DFT results

V₃Te₄ (space group P6₃/m, no. 176) / r²SCAN / volume 23.5 Å³ per atom; vs experiment: V3Te4 (C2/m): volume = 22.29 Å³/atom (diffraction)